When β-Si3N4 (space group P63/m) (-2% uniaxial strain along [1-100]) is calculated with r2SCAN meta-GGA, the atomic volume is 10.3 Å³/atom. In experiments on unstrained Si3N4 (P63/m), the volume is 10.39 Å³/atom (150 K, diffraction).

We ran MACE-MPA-0 (machine-learned potential) on InGaPSb (space group R3m) (-1.5% biaxial strain in the (0001) plane) and found that its atomic volume is 27.4 Å³/atom.

We ran DFT (PBE) on RbKHgO2 (space group I4mm, tetragonal) (uniaxial [001] strain of +2.4%) and found that its atomic volume is 24.5 Å³/atom.

When MgCo2O3 (space group Imm2, orthorhombic) is calculated with DFT (PBE) (remark: not the ground state), the atomic volume is 11.9 Å³/atom.

When InSb (space group Immm, orthorhombic) is calculated with DFT (PBEsol), the atomic volume is 26.4 Å³/atom. When InSb (F-43m) is measured, the volume is 33.98 Å³/atom (diffraction).

We ran DFT (PBEsol) on Na4Au3 (space group Cmmm, orthorhombic) ((001) plane strained biaxially by +1%) and found that its atomic volume is 20.5 Å³/atom.

When P-AuBr (uniaxial [100] strain of -3%) is calculated with PBE+D3(BJ), the atomic volume is 27.2 Å³/atom. As measured, unstrained AuBr (P42/ncm) has a volume of 28.02 Å³/atom (diffraction).

We ran DFT (PBEsol) on W3Mo2C5 (space group Cm, monoclinic) and found that its atomic volume is 10.3 Å³/atom.

We ran DFT (PBE) on K2RbSbCl6 (space group Fm-3m, cubic) and found that its atomic volume is 37.8 Å³/atom.

When AgInAsCl (space group I212121, orthorhombic) ((001) plane strained biaxially by +1%) is calculated with DFT (PBE), the atomic volume is 30.1 Å³/atom.

When NiO (space group P4/nmm, tetragonal) is calculated with DFT-LDA, the atomic volume is 9.6 Å³/atom. Measurements on NiO (Fm-3m) find a volume of 9.11 Å³/atom (diffraction).

We ran rigid-ion Morse (force field) on BaSr2Zr3O9 (space group Cmmm, orthorhombic) and found that its atomic volume is 14.5 Å³/atom.

When Sc3HfIr8 (space group R3m, rhombohedral) is calculated with DFT-LDA, the atomic volume is 16.0 Å³/atom.

We ran PET-OMAD-S (machine-learned potential) on WN2 (space group P63/mmc, hexagonal) and found that its atomic volume is 9.4 Å³/atom. Measurements on WN2 (R-3m) find a volume of 13.18 Å³/atom (diffraction).

When Sr2NF (space group R-3m, rhombohedral) is calculated with DFT (PBE), the atomic volume is 19.5 Å³/atom.

We ran TPSS on Li5ZrNAs2 (space group P4/mmm, tetragonal) and found that its atomic volume is 15.4 Å³/atom.